{"compound": "ordered Al₀.₅In₀.₅N", "space_group": "P2/m, #10", "system": "ordered P2/m structure with 67% unlike-atom pairs", "method": "PET-OMAD-S (machine-learned potential)", "E_form [eV/atom]": -0.35}
{"compound": "InB₃N₃P", "space_group": "P3m1, #156", "method": "r²SCAN+D3(BJ)", "remark": "doubtful", "E_form [eV/atom]": 0.41}
{"compound": "Ta₃VO₁₀", "space_group": "Amm2, #38", "method": "PBE", "E_form [eV/atom]": -2.65}
{"compound": "B4AlNAs4", "space_group": "R3m", "method": "PBEsol+D3(BJ)", "remark": "doubtful: it includes the strain energy of another functional's geometry", "E_form [eV/atom]": -0.25}
{"compound": "GeSi₂O₆", "space_group": "C222, #21", "method": "RPBE", "remark": "doubtful: it includes the strain energy of another functional's geometry", "E_form [eV/atom]": -2.01}
{"compound": "Ca₃BiNiO₆", "space_group": "C2/c, #15", "method": "PBE+U", "E_form [eV/atom]": -2.30}
{"compound": "SnGe3Te4", "space_group": "C2/m", "method": "PBEsol", "E_form [eV/atom]": -0.14}
{"compound": "2H-cadmium(II) iodide", "space_group": "P-3m1, #164", "experiment": "formation enthalpy -203 kJ/mol (CdI2 type)", "method": "SevenNet-l3i5+D3(BJ) (machine-learned potential)", "E_form [eV/atom]": -0.86}
{"compound": "K₂AgVS₄", "space_group": "Fddd, #70", "method": "PET-MAD-S 1.6 (machine-learned potential)", "E_form [eV/atom]": -1.15}
{"compound": "Cs₂TiBr₃I₃", "space_group": "R3m, #160", "method": "TPSS", "E_form [eV/atom]": -1.45}
{"compound": "Co4GeSi3", "space_group": "Pm", "method": "PBEsol", "E_form [eV/atom]": -0.53}
{"compound": "scheelite-type silver perrhenate", "experiment": "formation enthalpy -736.4 kJ/mol", "method": "LAK", "remark": "doubtful: it includes the strain energy of another functional's geometry", "E_form [eV/atom]": -1.54}